PBE+SOC predicts that θ-TaN (P-6m2) (+1.5% biaxial strain in the (0001) plane) has an average DOS within approximately ±0.2 eV of the Fermi level of 0.023 states/eV per atom.

optB88-vdW gives AlB3N3P (P3m1) a calculated direct band gap of 1.891 eV.

GFN1-xTB (tight binding) predicts that CaF2-type cobalt disilicide (-1% axial strain in the [111] direction) has a lowest optical-branch frequency at the BZ center (negative for an imaginary mode) of 309.8 cm^-1.

WC predicts that Ti2MoHfO8 (C2/m) has a magnetic moment of 0.17 Bohr magnetons per atom.

PET-OMAD-S+D3(BJ) (machine-learned potential) gives Sc2GaAl3N6 (Cm) (-1% biaxial strain in the (100) plane) a volume per atom of 9.2 Å³/atom.

PBEsol gives SiGe (P21/m) (biaxially strained by +2% in the (001) plane) an E(ε) − E(0) of 9.563 meV per atom and an average in-plane normal stress (+ tensile, − compressive) of 3.503 GPa.

PBE+D3(BJ) gives ZnMg3O4 (Pm-3m) ([001]–[110] shear strain: +1.2%) (remark: without LO-TO splitting) a highest-frequency Γ mode without LO–TO splitting of 524 cm^-1.

PBE predicts that Ir2ZnSi2 (P-3m1) (+1.5% biaxial strain in the (0001) plane, other dimensions held) has an average DOS within approximately ±0.2 eV of the Fermi level of 0.326 states/eV per atom, an E(ε) − E(0) of 8.120 meV per atom and an average in-plane normal stress (+ tensile, − compressive) of 5.633 GPa.

RPBE gives V2Se5 (I4/mmm) (remark: doubtful: it includes the strain energy of another functional's geometry) a ΔH_f of -0.15 eV per atom.

PET-OMat-S (machine-learned potential) predicts that NiPtGeSi (Pmc21) has a volume per atom of 14.5 Å³/atom.

MACE-MPA-0+D3(BJ) (machine-learned potential) gives AlInO3 (R3c) an elastic constant C44 of 91.20 GPa.

PBE+U predicts that Mn2Ag2B2O7 (P-31c) has a volume per atom of 13.3 Å³/atom.

PBE gives Mo3Ta2CN4 (P3m1) (in the Ta2V3CN4 lattice) an average DOS within approximately ±0.2 eV of the Fermi level of 0.382 states/eV per atom.

PBE+D3(BJ) predicts that Ga4TeSe3 (P3m1) has a lattice parameter along the a axis of 3.857 Å, a c of 15.97 Å, a calculated density of 5.193 g/cc, an average nearest-neighbor distance of 2.487 Å, a min. Ga–1NN distance of 2.436 Å and a longest center-to-vertex distance in the Ga coordination polyhedron of 2.620 Å.

MACE-MPA-0 (machine-learned potential) predicts that Ba2YNi4O8 (Cmmm) has a lowest optical-branch frequency at the BZ center (negative for an imaginary mode) of 53.68 cm^-1.

revPBE+D3(BJ) predicts that B4 zinc oxide (-1% axial strain in the [0001] direction) has a volume per atom of 12.1 Å³/atom. In the lab, unstrained ZnO (P63mc) shows a volume of 11.90 Å³/atom (298 K, diffraction).

r2SCAN gives Pt2PbO3 (Cmmm) a volume per atom of 15.4 Å³/atom.

PBEsol gives MnAuK2F6 (Fm-3m) (in the K2AgMnF6 lattice) a magnetic moment of 0.40 Bohr magnetons per atom.

MACE-MPA-0 (machine-learned potential) gives Ta4PBr (P4mm) a VRH shear modulus G of 33.64 GPa, a Young's modulus (Voigt–Reuss–Hill average) of 84.78 GPa, an elastic constant C11 of 173.1 GPa, an elastic constant C12 of 52.69 GPa, an elastic constant C13 of 31.39 GPa and an elastic constant C33 of 52.01 GPa.

HSE06@PBE predicts that 4H-zinc sulfide (P63mc starting geometry (form 2)) has a calculated direct band gap of 3.437 eV. Measurements on it find a band gap of 3.85 eV (4H).

PW91 gives a 2D sheet of Ga2SeS (+1% uniaxial strain along the shortest lattice vector) (remark: doubtful) an electron affinity (EA) of 4.04 eV.

PET-OMat-S (machine-learned potential) predicts that CuAu-ordered AlGaAs2 (P-4m2) (remark: without LO-TO splitting) has a highest-frequency Γ mode without LO–TO splitting of 358 cm^-1.

r2SCAN gives ZnTeO4 (F-43m) a calculated band-gap energy of 2.42 eV.

GLLB-SC gives cesium cadmium bromide (P63/mmc) ([11-20]–[1-100] shear strain: +1.8%) a calculated direct band gap of 4.980 eV. In experiments on unstrained CsCdBr3 (P63/mmc), the optical gap is 4.1 eV (experimental value quoted from earlier work).